Computed values

In experiments on KHg2 (Imma), the volume is 30.55 Å³/atom (diffraction). Calculations on KHg2 [Imma] with PBE yield a cell volume per atom of 34.4 Å³ per atom. With LDA, we obtain for the (100) surface of Mg3ZnO4 [I4/mmm] (6.4 Å film) (remark: doubtful: it includes the strain energy of another functional's geometry) a γ_surf of 1.35 J/m2. Calculations on the MoFe2B4(001) surface [Immm] (12.5 Å film) with PBEsol yield a work function Φ of 4.68 eV. Calculations on a (100)-oriented surface of Li3PS4 (lithium orthothiophosphate) [I-42m] (8.3 Å film) with PBEsol yield an electron affinity χ of 3.73 eV. With r2SCAN, we obtain for an O substitutional (O_C) (site 2 of 2) in C (carbon) [R-3m] (1 in 64) (remark: doubtful: the k-points may have missed a band edge, or a crossing of bands) a computed E_gap (HOMO-LUMO) of 0.170 eV. When Ge2Bi2Te5 (P-3m1) is measured, the formation enthalpy is -210 kJ/mol (powder, 298 K, EMF of concentration cells). Calculations on Ge2Bi2Te5 [Cm] with LDA yield a ΔEf of -0.09 eV atom⁻¹. With LDA, we obtain for V2CO [R-3m] a wavenumber of the lowest-lying optical phonon at the Brillouin zone centre (negative if imaginary) of 245.6 cm^-1. With PBE, we obtain for the (11-20) surface of FeNi [P-6m2] (5.0 Å film) a mean density of states in a window of roughly ±0.2 eV centred on EF of 1.040 states/eV per atom, a spin polarisation near the Fermi level of -63.83 % and a highest spin moment of any atom of 2.968 μ_B. Calculations on a neutral N vacancy in wurtzite AlN [P63mc] (36-atom cell) with PBE (remark: doubtful) yield a total spin moment ms of the cell of 0.999 μ_B. Calculations on the YScAlN3(11-20) surface [P3m1] (8.0 Å film) with LDA yield an electron affinity χ of 2.84 eV. With PBE+D3(BJ), we obtain for cubic cesium lead tribromide [Pm-3m] an electron effective mass m* of 0.21 m_e. With PBEsol, we obtain for a neutral Hf-on-Pb antisite (site 1 of 2) in Pb2HfZrO6 [R3m] (30-atom cell) (remark: doubtful: the moment doesn't fit the electron count, so bands are partly filled on this k-mesh) a total spin moment ms of the cell of 0.756 μ_B and a highest spin moment of any atom of 0.143 μ_B. Experimentally, undoped Al2SiO5 (kyanite, P-1) has a band gap of 9.4 eV (300 K, normal-incidence specular reflectance). With HSE06@PBE, we obtain for a neutral vacancy on the O sublattice (V_O) (site 9 of 10) in kyanite (Al2SiO5) (32-atom cell) a computed largest gap near EF of 5.446 eV and a computed E_gap (HOMO-LUMO) of 5.446 eV. With LDA, we obtain for ordered Sn0.5Si0.25Ge0.25O2 [P1] a cell volume per atom of 17.0 Å³ per atom. With LDA, we obtain for ordered LiTa0.75Nb0.25O3 [R3] (remark: doubtful) an electron effective mass m* of 1.10 m_e. Calculations on the (11-20) surface of CoPtCu [P3m1] (6.6 Å film) with PBE yield a mean density of states in a window of roughly ±0.2 eV centred on EF of 1.038 states/eV per atom, a spin polarisation near the Fermi level of -55.71 % and a highest spin moment of any atom of 1.922 μ_B.